Simulation summary

Cd4ZnO5 (space group Cmc2_1); HSE06; calculated band gap 0.93 eV [measured: Cd0.8Zn0.2O (alloy, Fm-3m): optical gap 2.52 eV (film, Optical gap)]
Na2InGaGe4N8 (space group P1); r2SCAN+rVV10; calculated band gap 1.93 eV
Dy2CrO6 (space group C2/c); HSE06 (remark: 4f levels left out); calculated band gap 3.05 eV
BaAgGe (space group P6_3/mmc); r²SCAN; calculated band gap 0.00 eV
Ac6O5I6 (space group Pmm2); HSE06; calculated band gap 1.01 eV
LiCr4Tc(CO)20(C2HNF2)3(CN)F2 (space group P1); HSE06; calculated band gap 3.37 eV
AgInGeS4 (space group I-4); r²SCAN; calculated band gap 1.34 eV
SrCa3Se4 (space group P63mc); HSE06; calculated band gap 2.97 eV
Cs4Rb2MgV2PoO8 (space group P-3m1); an optimally tuned hybrid with spin-orbit coupling; calculated band gap 3.26 eV
NbPd2 (space group I4/mmm); r²SCAN; calculated band gap 0.00 eV
Ca3AsN (space group Pnma); HSE06; calculated band gap 1.70 eV
InSe3 (space group P1); r2SCAN+rVV10; calculated band gap 0.89 eV
Ge23N32Te (space group R-3m), spin-restricted; r2SCANh; calculated band gap 1.04 eV
Rb3LiHf11Te24 (space group P-1); HSE06; calculated band gap 0.54 eV
Ti3BO (space group Pmn2_1), spin-restricted; r²SCAN; calculated band gap 0.00 eV
Li5BiMgSn5O16 (space group C222_1); HSE06; calculated band gap 3.58 eV
LiMgZn12AlGeF32 (space group P1); HSE06; calculated band gap 4.92 eV
Cu2SiSe3 (space group Cc); r²SCAN; calculated band gap 0.69 eV
Pt2BP7F24 (space group R3m); HSE06+D3; calculated band gap 4.14 eV
K2(NO2)(NO3) (space group Pmc2_1); HSE06; calculated band gap 3.98 eV
Bi3Ga5O12 (space group P1); HSE06; calculated band gap 3.59 eV
Gd3Lu4ScH8O8 (space group P-4m2); HSE06; calculated band gap 4.25 eV
MoIn26SnP26 (space group F-43m); HSE06; calculated band gap 0.45 eV
Ag2In2SiS6 (space group Cc); an optimally tuned hybrid with spin-orbit coupling; calculated band gap 2.49 eV [measured: band gap 2.41 eV (monoclinic)]
HfMo2In2C2 (space group P6_3/mmc); r²SCAN; calculated band gap 0.00 eV
NaBa3CaSiS4 (space group I-4); HSE06; calculated band gap 2.13 eV
Hf5TiC6 (space group C2/m); r²SCAN; calculated band gap 0.00 eV
Bi3Sb2Br2F13 (space group Cc); HSE06; calculated band gap 4.81 eV
MgHg2Se2S (space group Cmc21); HSE06; calculated band gap 1.28 eV
tetragonal CsAuI3 perovskite; r2SCAN+rVV10; calculated band gap 0.54 eV [measured: band gap 1.31 eV (mixed-valence double perovskite, direct)]
Ca3Ag2Sn2P4 (space group P-3m1); HSE06; calculated band gap 0.00 eV
TlSe-type thallium indium disulfide (space group I4/mcm); HSE06; calculated band gap 1.53 eV [measured: TlInS2 (C2/c): band gap 2.2 eV (indirect)]